Calculated properties

BiTe$_{2}$ in C2/m / HSE06 / theoretical energy band gap: 0.6 eV
Ba2NiWO6 in Fm-3m / r2SCAN+rVV10 / theoretical energy band gap: 3.0 eV [lab value: band gap 3.2 eV (powder, UV-visible diffuse reflectance)]
ZnIn$_{2}$SnO$_{6}$ in R3 / HSE06 / theoretical energy band gap: 3.0 eV
InSb15Br48 in Cm / HSE06+D3 / theoretical energy band gap: 3.0 eV
Eu$_{11}$Zn$_{6}$Sb$_{12}$ in C2/m / r2SCAN+rVV10 / theoretical energy band gap: 0.0 eV
Na2UO4 in Pbam / HSE06 / theoretical energy band gap: 3.8 eV
RbPbAsO4 in P21/m / HSE06 / theoretical energy band gap: 4.6 eV
LiBaP in P6$_{3}$/mmc / HSE06 / theoretical energy band gap: 1.7 eV
Na$_{2}$Sn(OH)$_{6}$ in P$\bar{3}$ / HSE06 / theoretical energy band gap: 5.7 eV
AgInMo$_{2}$O$_{8}$ in P2/c / HSE06 / theoretical energy band gap: 3.3 eV [lab value: AgInMo2O8 (phase not stated): optical gap 2.25 eV (powder, nanostructure, hydrothermal nanosheets, UV-vis diffuse reflectance)]
LaCoN$_{3}$ in P2$_{1}$/m / HSE06 / theoretical energy band gap: 0.0 eV
Cu8Ga7MoO16 in P1 / HSE06 / theoretical energy band gap: 0.0 eV